HoMn₂Si₂ (I4/mmm) by SevenNet-l3i5 (machine-learned potential) → mean atomic volume 15.5 Å³/atom [measured: volume 15.93 Å³/atom (diffraction)]
Be₂SeTe (I4̄2d) by PET-MAD-S 1.6 (machine-learned potential) → mean atomic volume 19.8 Å³/atom
Ti₄Ir₂Ru (P1̄) by r²SCAN → mean atomic volume 14.8 Å³/atom
CuCN2 (Cmcm) by SevenNet-l3i5 (machine-learned potential) → mean atomic volume 11.7 Å³/atom [measured: volume 10.86 Å³/atom (diffraction)]
Sb₂SSe₂ (C2/m) by r2SCAN+D4 → mean atomic volume 26.3 Å³/atom
CaCuZnAl (R3m) by PET-OMAD-S (machine-learned potential) → mean atomic volume 19.6 Å³/atom
BaV₂F₆ (P3̄1m) by SevenNet-l3i5 (machine-learned potential) (remark: not the ground state) → mean atomic volume 17.3 Å³/atom
NbIr₅ (P2/m) by r²SCAN → mean atomic volume 14.7 Å³/atom
MoWSi₆C₈ (Amm2) by MACE-MPA-0 (machine-learned potential) → mean atomic volume 11.4 Å³/atom
BaCuCrAs₂ (I4̄m2) by PET-OMat-S (machine-learned potential) → mean atomic volume 22.1 Å³/atom
AgRh3Ni4Pt (Cm) by GGA-PBEsol → mean atomic volume 12.8 Å³/atom
pyrite-type GeN2 (Pa-3) by PET-OMat-S (machine-learned potential) → mean atomic volume 8.9 Å³/atom
MgCdIr2Rh2Al2 (P-4m2) by PET-OMat-S (machine-learned potential) → mean atomic volume 14.8 Å³/atom
Mn₃Ir₃Co₃Pb₂Si (Imm2) by HSE06 → mean atomic volume 14.8 Å³/atom
Ti₂PdPt (C2/m) by PET-OMAD-S (machine-learned potential) → mean atomic volume 15.0 Å³/atom
Ga3Al2As5 (C2/m) by GFN1-xTB (tight binding) → mean atomic volume 18.3 Å³/atom